Simulation summary

We ran DFT (r2SCAN) on VTaIn6O8 in Pmm2 (biaxial ε_∥ = +0.8%, (001) plane) and found that its strain-induced change in total energy is 0.399 meV per atom and its average in-plane normal stress (+ tensile, − compressive) is 0.483 GPa. We ran mBEEF on MoTa2As6 in C222 and found that its density of electronic states g(E) within roughly 0.2 eV on either side of the Fermi level is 0.413 states/eV per atom. When NbZrSr2O6 in C2/m is calculated with SevenNet-0 (machine-learned potential), the V/N is 14.0 Å³/atom. We ran DFT (PBEsol) on Al2Mo2Ti in P4/mbm (biaxial ε_∥ = -1.2%, (110) plane) and found that its V/N is 15.0 Å³/atom. When AlGd3O in P-4m2 (pressure: 1.5 GPa) is calculated with HSE12s, the V/N is 21.7 Å³/atom. We ran DFT (r2SCAN) on CoW8 in I4/mmm (remark: doubtful: two programs disagree under PBEsol) and found that its density of electronic states g(E) within roughly 0.2 eV on either side of the Fermi level is 0.623 states/eV per atom and its max. atomic spin moment m_s is 1.908 μ_B. When Cs2SCl4Br2 in I4/mmm is calculated with hybrid DFT (HSE06), the theoretical energy band gap is 2.74 eV. When FeLaN2 in P3121 is calculated with rSCAN, the magnetic moment is 0.70 μ_B/atom. We ran hybrid DFT (HSE06) on lead telluride in P63/mmc (initial structure: wurtzite) and found that its theoretical energy band gap is 1.52 eV. Measurements on PbTe (phase not stated) find a band gap of 0.3 eV (300 K, direct, at L point). When SbInPAs in R3m (pressure: 2 GPa) is calculated with r2SCAN+rVV10, the lattice parameter a is 4.027 angstrom, the cell length c is 24.34 angstrom, the ρ_calc is 4.992 g/cm^3, the average distance from each atom to its closest neighbor is 2.593 angstrom, the shortest In nearest-neighbour distance is 2.462 angstrom and the distance from indium to the furthest atom in its first coordination sphere is 2.739 angstrom. We ran hybrid DFT (HSE06) on TiNa2N2 in P-3m1 (at the lattice parameters of Cu2TiN2) and found that its theoretical energy band gap is 0.62 eV. We ran DFT (r2SCAN) on CoZr3Hf3Sb2 in P-62m and found that its density of electronic states g(E) within roughly 0.2 eV on either side of the Fermi level is 0.702 states/eV per atom, its G_VRH is 76.97 GPa, its polycrystalline Young's modulus (Hill) is 192.2 GPa, its elastic tensor component C11 is 227.4 GPa, its elastic tensor component C12 is 88.55 GPa and its elastic tensor component C13 is 80.61 GPa. When C7H6P2 in P21 is calculated with PET-OMAD-S+D3(BJ) (machine-learned potential), the formation energy is 0.12 eV per atom. We ran mBEEF on epsilon-tantalum nitride in P-62m and found that its density of electronic states g(E) within roughly 0.2 eV on either side of the Fermi level is 0.095 states/eV per atom. When Sr2NaKCl6 in R3 (uniaxial strain ε = +0.75% along [11-20]) is calculated with DFT (r2SCAN), the average electron effective mass is 0.45 mₑ. When RhCoTiSi in Cmmm (pressure: 5 GPa) is calculated with DFT (PBEsol), the density of electronic states g(E) within roughly 0.4 eV on either side of the Fermi level is 0.642 states/eV per atom. We ran TM on Mn3Ir13 in Amm2 (remark: not the ground state) and found that its theoretical energy band gap is 0.00 eV. When YAsS in Pnma is calculated with PET-OMAD-S (machine-learned potential), the G_VRH is 58.07 GPa, the polycrystalline Young's modulus (Hill) is 141.8 GPa, the Poisson's ratio (Hill) is 0.221, the polycrystalline longitudinal sound velocity is 5.479 km/s, the polycrystalline transverse sound velocity is 3.278 km/s and the θ_D from the mean sound velocity is 397.4 K. We ran DFT (PBEsol) on Ti2TaS2Se4 in Cm (remark: doubtful: it includes the strain energy of another functional's geometry) and found that its formation energy is -1.15 eV per atom. When In2Cu3Sb in Amm2 is calculated with vdW-DF-C09, the density of electronic states g(E) within roughly 0.2 eV on either side of the Fermi level is 0.336 states/eV per atom. We ran SG4 on Ga4Ti2Hf in Immm and found that its formation energy is -0.49 eV per atom. When Ge2BiNbO6 in R3 is calculated with B1WC, the theoretical energy band gap is 2.74 eV. When ZnSnSe2 in P3m1 is calculated with r2SCAN+rVV10, the formation energy is -0.48 eV per atom. When CsRb2Ag3As2 in R-3m is calculated with LAK (remark: doubtful: it includes the strain energy of another functional's geometry), the formation energy is -0.46 eV per atom. When Ni8Co3 in C2/m is calculated with DFT (r2SCAN), the density of electronic states g(E) within roughly 0.4 eV on either side of the Fermi level is 0.984 states/eV per atom, the spin polarization P close to the Fermi level is -72.21 % and the max. atomic spin moment m_s is 1.924 μ_B. We ran B1WC on wurtz-stannite FeCu2SiS4 (magnetic configuration: parallel) and found that its max. atomic spin moment m_s is 3.341 μ_B. In the lab, FeCu2SiS4 (Pmn21) shows an ordered moment of 2.9 μB (for Fe, give or take 0.1, at 2 K, by neutron diffraction, on a powder). We ran GFN1-xTB (tight binding) on In3P2As in P-4m2 (P-4m2 order with 44% unlike pairs) and found that its G_VRH is 19.48 GPa, its polycrystalline Young's modulus (Hill) is 52.93 GPa, its elastic tensor component C11 is 93.14 GPa, its elastic tensor component C12 is 41.08 GPa, its elastic tensor component C13 is 53.14 GPa and its elastic tensor component C33 is 81.61 GPa. When CrCs4GeBr12 in R-3m is calculated with DFT (PBEsol), the density of electronic states g(E) within roughly 0.4 eV on either side of the Fermi level is 0.766 states/eV per atom, the spin polarization P close to the Fermi level is 30.05 % and the max. atomic spin moment m_s is 2.160 μ_B. We ran MACE-MPA-0 (machine-learned potential) on Ni3IrHf4 in R-3m (remark: without LO-TO splitting) and found that its ω_max(Γ) is 139 cm-1. We ran DD-r2SCANH on alpha-quartz germanium dioxide in P3121 (-3% strain along [0001], no Poisson relaxation) and found that its theoretical energy band gap is 7.44 eV. When unstrained GeO2 (hexagonal, quartz type, P3121) is measured, the band gap is 6.6 eV. When C6H6INO in P21 (pressure: 0.5 GPa) is calculated with HSE06+D3, the lattice parameter a is 4.060 angstrom, the lattice constant b is 8.972 angstrom, the cell length c is 9.221 angstrom, the ρ_calc is 2.324 g/cm^3, the average distance from each atom to its closest neighbor is 1.191 angstrom and the shortest C nearest-neighbour distance is 1.080 angstrom. We ran DFT (PBEsol) on Sc2YS3 in P-3m1 and found that its formation energy is -2.03 eV per atom.